{"formula": "WSSe", "case": "nanosheet", "xc": "DFT (PBEsol)", "remark": "doubtful", "valence band maximum below the vacuum level [eV]": 5.11}
{"formula": "L10 NiCu(110) slab", "case": "10.5 Å film", "xc": "DFT (PBEsol)", "surface formation energy [J/m2]": 2.26}
{"formula": "AgInFe₄O₈", "sg": "I-4m2", "case": "neutral oxygen vacancy defect (next to 1 Ag and 3 Fe), 28-atom cell, from the pure elements", "xc": "WC", "remark": "doubtful: it includes the strain energy of another functional's geometry", "defect formation energy [eV]": 2.17}
{"formula": "BiSb₃S₆", "sg": "Cm", "xc": "r2SCAN+D3(BJ)", "E_form [eV atom⁻¹]": -0.35}
{"formula": "B20 RhSn", "xc": "DFT (PBEsol)", "E_form [eV atom⁻¹]": -0.50}
{"formula": "TiWAl₆(010) slab", "sg": "C2/m", "case": "7.6 Å film", "xc": "EAM (force field)", "surface formation energy [J/m2]": 1.06}
{"formula": "HfZrO4", "sg": "P21/c", "case": "(001) surface, 8.0 Å film", "xc": "HSE03", "theoretical lowest direct bandgap [eV]": 4.597}
{"formula": "VRuO₄(010) slab", "sg": "P2₁/c", "case": "4.7 Å film", "xc": "DFT-LDA", "DOS within ~0.2 eV of E_F [states/eV per atom]": 0.682}
{"formula": "AlCu", "sg": "R-3m", "case": "(10-11) surface, 9.6 Å film", "xc": "DFT (PBE)", "avg. NN distance r_NN [Å]": 2.489, "extent of the slab's atomic coordinates along the surface normal [Å]": 8.486, "minimum distance between any two atoms [Å]": 2.481}
{"formula": "Cd₂Hg₃Zn₃S₈", "sg": "P3m1", "case": "gold dopant on a zinc site (site 2 of 3), 16.7% Au", "xc": "PBE+D4", "remark": "doubtful", "net spin magnetic moment per cell [Bohr magnetons]": 0.000, "max. atomic spin moment m_s [Bohr magnetons]": 0.000}
{"formula": "BSbO₄", "sg": "I-4", "xc": "DFT (PBEsol)", "E_form [eV atom⁻¹]": -1.69}
{"formula": "FeB-type HfSi", "sg": "Pnma", "case": "(100) surface, 10.2 Å film", "xc": "DFT-LDA", "vacuum work function [eV]": 3.09}
{"formula": "GaAlWO₆(100) slab", "sg": "P-42₁m", "case": "6.9 Å film", "xc": "DFT (PBEsol)", "theoretical lowest direct bandgap [eV]": 1.869}
{"formula": "Cu₂As", "sg": "P4/nmm", "xc": "revPBE", "DOS within ~0.2 eV of E_F [states/eV per atom]": 0.355}
{"formula": "YInV₂O₈", "sg": "I-4", "case": "neutral vanadium vacancy defect (site 2 of 2), 24-atom cell", "xc": "r2SCAN meta-GGA", "theoretical largest energy gap near the Fermi level [eV]": 1.403, "theoretical gap between the highest occupied and lowest unoccupied levels [eV]": 0.000}
{"formula": "1T-NiTe₂(10-10) slab", "case": "6.7 Å film", "experimental value": "NiTe2 (P-3m1): work function 4.5 eV (single crystal, (0001) face, 300 K, low-energy cutoff in two-photon photoemission)", "xc": "DFT (PBE)", "vacuum work function [eV]": 4.94}